Calculated properties

Task: estimate the PET-OMAD-S (machine-learned potential) result for NbP in I41md, #109 (-2% uniaxial strain along [110]).
Answer: E_strained − E_unstrained 6.722 meV/atom and tension-positive uniaxial stress -6.851 GPa

Q: What does MACE-MPA-0 (machine-learned potential) give for Co3NiSi8 in Cmmm?
A: The volume per atom is 13 Å³/atom.

Task: estimate the GGA-PBE result for Mo in Im-3m (at 10 GPa).
Answer: volume per atom 15 Å³/atom
Experimentally, Mo (Im-3m) at ambient pressure has a volume of 15.57 Å³/atom (diffraction).

Task: estimate the revPBE result for LaRh3B in Pm-3m, #221 (+1.5% uniaxial strain along [001]).
Answer: volume per atom 16 Å³/atom
In the lab, unstrained LaRh3B (Pm-3m) shows a volume of 15.27 Å³/atom (diffraction).

Q: What does vdW-DF2 give for cuprostibite (Cu2Sb) (-1% uniaxial strain along [110])?
A: The calculated energy gap is 0.0 eV.
Measurements on unstrained Cu2Sb (P4/nmm) find a band gap of 0 eV (a metal, no gap).

Task: estimate the GGA-PBE result for fcc Ir.
Answer: c44 258.9 GPa, Poisson's ratio (Voigt–Reuss–Hill average) 0.247, polycrystalline longitudinal sound velocity 5.392 km s⁻¹, polycrystalline transverse sound velocity 3.125 km s⁻¹ and θD from elastic constants 423.2 K
As measured, it has a C44 of 256 GPa (single crystal, 300 K), a Poisson's ratio of 0.26, a longitudinal speed of sound of 5.416 km/s (cubic, 0 K), a transverse speed of sound of 3050 m/s, or 3.05 km/s (fcc) and a Debye temperature of 420 K (calorimetric, fit of specific heat).

Task: estimate the HSE result for an atomically thin sheet of PbTe.
Answer: calculated lowest direct bandgap 1.564 eV

Task: estimate the GGA-PBE result for CdIn2S4 in Fd-3m (remark: doubtful).
Answer: ε∞ (isotropic average) 7.279 and direction-averaged n(0) 2.698
Experimentally, it has an electronic permittivity of 6.5 and a refractive index of 2.55.

Task: estimate the GGA-PBE result for CsLiClBr in R3m, #160.
Answer: formation energy -1.7 eV per atom

Task: estimate the GGA-PBEsol result for C15 LaAl2.
Answer: B0 72 GPa
Experimentally, LaAl2 (Fd-3m) has a bulk modulus of 69 GPa.

Task: estimate the GGA-PBE result for an atomically thin sheet of Nb3Se4.
Answer: density of states N(E) averaged over approximately EF ± 0.2 eV 0.665 states/eV per atom

Q: What does CHGNet 0.3.0 (machine-learned potential) give for CaMg9Co2 in P6/mmm (-1.6% uniaxial strain along [1-100])?
A: The volume per atom is 22 Å³/atom.

Task: estimate the PET-OMAD-S (machine-learned potential) result for ordered Mg0.5Zn0.5O in P3m1, #156 (+3% biaxial strain in the (0001) plane).
Answer: volume per atom 12 Å³/atom

Q: What does GGA-PBE give for Sr2Ti2Ir4Ga in C2/m, #12?
A: The average Ti-site bond length (5 nearest neighbors) is 2.602 angstrom.

Task: estimate the MACE-MPA-0 (machine-learned potential) result for NiCuAl in Cm (-2.4% uniaxial strain along [001]).
Answer: E_strained − E_unstrained 2.576 meV/atom and tension-positive uniaxial stress -3.012 GPa

Q: What does GGA-PBEsol give for an atomically thin sheet of HfSnTe4 (remark: without LO-TO splitting)?
A: The highest-frequency Γ mode without LO–TO splitting is 168 cm^-1.

Q: What does GGA-PBEsol give for Co3Ni4Cu3 in P3m1, #156 (-2% biaxial strain in the (0001) plane)?
A: The net magnetization is 0.7 μB/atom.

Q: What does PET-OMat-S (machine-learned potential) give for ordered CeTe0.5S0.5 in P4/mmm, #123?
A: The B0 is 46 GPa.

Q: What does MACE-MPA-0 (machine-learned potential) give for In2NP in P-4m2, #115 (on the lattice of In2NAs)?
A: The lowest zone-center optical phonon frequency (negative if imaginary) is 79.66 cm^-1.

Q: What does GGA-PBEsol give for In8PAs7 in I-42m (+0.75% biaxial strain in the (110) plane)?
A: The volume per atom is 28 Å³/atom.

Q: What does GGA-PBEsol give for wurtzite ZnSe?
A: The mass per unit volume is 5.369 g cm⁻³, the mean NN distance is 2.437 angstrom, the unit-cell edge length a is 3.974 angstrom, the length of lattice vector c is 6.529 angstrom and the average Se-site bond length (4 nearest neighbors) is 2.439 angstrom.
In experiments on it, the density is 5.26 g/cm³ (wurtzite, 300 K) and a = 3.996 Å (wurtzite, 298 K, metastable phase).

Task: estimate the GGA-PBEsol result for Li8HfO6 in R-3, #148 (at 9 GPa).
Answer: unit-cell edge length a 5.303 angstrom, length of lattice vector c 14.98 angstrom, mass per unit volume 4.505 g cm⁻³ and mean NN distance 1.875 angstrom

Task: estimate the PBE+U result for FeVAlO4 in Imma.
Answer: formation energy -2.6 eV per atom

Task: estimate the GGA-PBEsol result for Sn2CSi in Pmm2, #25.
Answer: mass per unit volume 5.764 g cm⁻³, mean NN distance 2.168 angstrom, unit-cell edge length a 3.204 angstrom, lattice parameter b 4.206 angstrom, length of lattice vector c 5.931 angstrom and average C-site bond length (4 nearest neighbors) 2.093 angstrom

Q: What does LAK give for SnO in Pmn21, #31 (-3% biaxial strain in the (010) plane)?
A: The direction-averaged hole mass mh (harmonic mean) is 0.969 mₑ.

Task: estimate the SevenNet-l3i5 (machine-learned potential) result for NbMo3O8 in C222, #21.
Answer: B0 140 GPa

Task: estimate the PET-OMat-S (machine-learned potential) result for Lu2Pd2Sn in P4/mbm.
Answer: c44 47.48 GPa, Poisson's ratio (Voigt–Reuss–Hill average) 0.323, polycrystalline longitudinal sound velocity 3.616 km s⁻¹, polycrystalline transverse sound velocity 1.851 km s⁻¹ and θD from elastic constants 223.4 K

Task: estimate the PET-OMat-S (machine-learned potential) result for HfTiTaNbN4 in P2/m, #10.
Answer: volume per atom 11 Å³/atom

Q: What does rev-vdW-DF2 give for PbHfO2S in P4/mmm, #123 (at 15 GPa)?
A: The CBM effective mass is 0.16 mₑ.

Q: What does Stillinger-Weber (force field) give for Zn3SSeTe in P3m1, #156?
A: The lowest zone-center optical phonon frequency (negative if imaginary) is 36.77 cm^-1.

Q: What does LDA (VWN) give for Li2BiNbO6 in R-3 (+1% biaxial strain in the (0001) plane)?
A: The calculated energy gap is 1.2 eV.

Task: estimate the GGA-PBEsol result for TiPt2NiSi4 in Pm (+1% biaxial strain in the (010) plane).
Answer: d_max from Ni to its first coordination shell 2.469 angstrom and lattice strain Δd/d0 of the (010) planes -1.421 %